Calculated properties

1. monoclinic Zr2PtNiSi4 in Pm, #6, same cell size and shape as Ti2PtNiSi4: LDA average nearest-neighbor distance ⟨d_NN⟩ 2.352 Å, average first-shell bond length around the Zr site 2.796 Å
2. orthorhombic AgF2: optB88-vdW (remark: doubtful: the cell may not be fully relaxed) atomic volume 14 A^3/atom [experiment: volume = 13.80 Å³/atom (diffraction)]
3. PtAsF, two-dimensional structure, uniaxial strain of +0.75% in the sheet plane, transverse to the shortest primitive vector: HSE06 theoretical minimum direct band gap 3.040 eV
4. tetragonal Ba2ZrSnO6 in P4/mmm, #123: PBEsol atomic volume 14 A^3/atom
5. trigonal SbTe in P-3m1, #164: HSE03 (remark: doubtful: the step to a band edge, which was taken from another method's bands, may not hold here) theoretical band gap 0.0 eV
6. Fe in I4/mmm: WC magnetic moment per atom 0.0 μB/atom [experiment: Fe (bct, I4/mmm): saturation moment per atom = 2.2 μB (40 K, 0.8 nm film on MgO(001), Au capped, polarised neutron reflection)]
7. monoclinic Ge2SiN4 in Cc, #9: PBE+D3(BJ) theoretical minimum direct band gap 2.763 eV
8. SiO2 in P6222, +3% biaxial strain in the (11-20) plane: LDA energy relative to the unstrained structure 15.78 meV atom⁻¹, mean biaxial stress (tension positive) 6.330 GPa
9. cubic perovskite PbTiO3, at 12 gigapascals: PBE lattice parameter a 3.888 Å, density 8.564 g/cm^3, average nearest-neighbor distance ⟨d_NN⟩ 2.105 Å, d_min(Pb–first shell) 2.749 Å, maximum first-shell bond length around lead 2.749 Å, volumetric change -5.896 % [experiment: PbTiO3 (cubic, Pm-3m) at ambient pressure: a = 3.97 Å; PbTiO3 (macedonite, tetragonal, P4mm) at ambient pressure: density = 7.82 g/cm³ (natural mineral)]
10. monoclinic Si5C7 in Cm, #8, +0.5% (010) biaxial strain: PBEsol theoretical band gap 0.0 eV
11. monoclinic La3YO6 in Cm, #8, -2% (001) biaxial strain: PET-OMat-S (machine-learned potential) atomic volume 15 A^3/atom
12. tetragonal YScN2 in P4/mmm, #123: PBE atomic volume 13 A^3/atom
13. monoclinic SnHfSiO6 in P2, #3, uniaxial [010] strain of +3%: LDA theoretical minimum direct band gap 3.390 eV
14. tetragonal Ba2ZrHfO6 in P4/mmm, #123, same cell size and shape as Pb2ZrHfO6: HSE06@PBE theoretical band gap 5.2 eV
15. tetragonal Zn2RuPt in P4/mmm, #123, at 2 gigapascals: SevenNet-0 (machine-learned potential) atomic volume 14 A^3/atom
16. tetragonal Pb2TiSnO6 in P4mm, #99: HSE06 theoretical minimum direct band gap 3.327 eV
17. cubic Li3In in Fm-3m, #225, same cell size and shape as Li3Hg: PET-OMat-S (machine-learned potential) longitudinal wave velocity of the polycrystalline aggregate 3.940 km s⁻¹, isotropic aggregate V_S 2.198 km s⁻¹, elastic Debye temperature θ_D 281.3 K
18. rhombohedral GaAl6P7 in R3m, #160, uniaxial [1-100] strain of +2%: PBEsol energy relative to the unstrained structure 3.134 meV atom⁻¹, uniaxial stress (+ tensile, − compressive) 2.499 GPa
19. orthorhombic SrBiO2I in Cmcm, #63, +1% (010) biaxial strain: PBE atomic volume 24 A^3/atom [experiment: unstrained SrBiO2I (Cmcm): volume = 22.80 Å³/atom (diffraction)]
20. trigonal CdMgSSe in P3m1, #156: r2SCAN m_e* 0.19 mₑ
21. tetragonal Sr2ZrRuO6 in P4/mmm, #123: PBE (remark: doubtful) magnetic moment per atom 0.2 μB/atom
22. trigonal ScInGa2S6 in P-3m1, #164: HSE06 (remark: doubtful: the result may owe much to the strain of another method's geometry) theoretical minimum direct band gap 0.935 eV
23. glaserite K3NaS2O8: PBEsol lattice parameter a 5.668 Å, c 7.293 Å, density 2.720 g/cm^3, average nearest-neighbor distance ⟨d_NN⟩ 1.806 Å, d_min(K–first shell) 2.587 Å, maximum first-shell bond length around potassium 2.897 Å [experiment: a = 5.66, c = 7.3 Å (aphthitalite), density = 2.697 g/cm³ (glaserite)]
24. tetragonal CoAgAl2 in P4/mmm, #123, -2% (001) biaxial strain: PBE density of states within about 0.2 eV of the Fermi energy 0.367 states/eV per atom, spin polarisation near the Fermi level 19.83 %, largest on-site spin moment 0.449 Bohr magnetons
25. NaCl-type LiH: PBEsol average ε_∞ 4.716, isotropically averaged refractive index n(λ → ∞) 2.172, double refraction (n_e − n_o) 0.000 [experiment: electronic permittivity = 3.6 (NaCl type, infrared reflectivity oscillator fit), refractive index = 1.9847 (at 589.2 nm, 298 K, prism refraction)]
26. orthorhombic Pd5IrGeSi2 in Amm2, #38, -3% (010) biaxial strain: PBE density of states within about 0.2 eV of the Fermi energy 0.345 states/eV per atom, energy relative to the unstrained structure 8.557 meV atom⁻¹, mean biaxial stress (tension positive) -3.579 GPa
27. tetragonal ScAlN2 in P-4m2, #115: PBE density 3.302 g/cm^3, average nearest-neighbor distance ⟨d_NN⟩ 1.981 Å, lattice parameter a 3.278 Å, c 4.679 Å, mean Sc-site bond distance (CN = 4) 2.085 Å
28. GeSb2S2Te2, two-dimensional structure, -0.8% in-plane biaxial strain: r2SCAN (remark: doubtful) electron affinity χ 5.4 eV
29. CsCl-type LiHg in Pm-3m, #221: PBE E_form -0.4 eV/atom [experiment: formation enthalpy = -88 kJ/mol]
30. monoclinic HfZrSe2Te2 in P2/m, #10: rVV10 density of states within about 0.2 eV of the Fermi energy 0.164 states/eV per atom
31. triclinic Li4SnO4 in P-1, #2: MACE-MPA-0 (machine-learned potential) arithmetic mean of the Voigt and Reuss shear moduli 40.26 GPa, VRH Young's modulus 102.3 GPa, VRH Poisson's ratio 0.271, longitudinal wave velocity of the polycrystalline aggregate 5.992 km s⁻¹, isotropic aggregate V_S 3.359 km s⁻¹, elastic Debye temperature θ_D 502.3 K
32. orthorhombic Cs2MnS2 in Ibam, #72, uniaxially strained by +1.5% along [001], zero transverse strain: WC theoretical band gap 1.1 eV